First-principles data

the Bethe-Salpeter equation (on r2SCAN's bands) gives PbNiF8 (space group R-3) a BSE binding energy of the lowest singlet exciton of 2.005 eV, a first bright exciton energy above S1 of 1382 meV, a total oscillator strength of the lowest bright exciton of 0.12 per nm³, an oscillator strength of the first bright exciton along its strongest polarization direction of 0.4 per nm³ and an exciton singlet–triplet splitting of 565.2 meV.
r2SCAN predicts that Sn12As2P7 (space group #164) has an enthalpy of formation of -0.01 eV per atom.
r2SCAN+rVV10 gives Hf3N4 (space group R-3m) a static εr of 55.2. Measurements on Hf3N4 (amorphous) find a static permittivity of 30 (film, grown by atomic layer deposition).
evGW0 from r2SCAN predicts that HgIn2S4 (space group Fd-3m) has an evGW0 direct band gap of 1.85 eV. When HgIn2S4 (Fd-3m) is measured, the smallest direct gap is 1.75 eV (optical reflection).